{"formula": "rutile GeO2", "sg": "No. 136", "experiment": "volume 9.26 Å³/atom (diffraction)", "xc": "TPSS", "V/N [Å3/atom]": 9.7}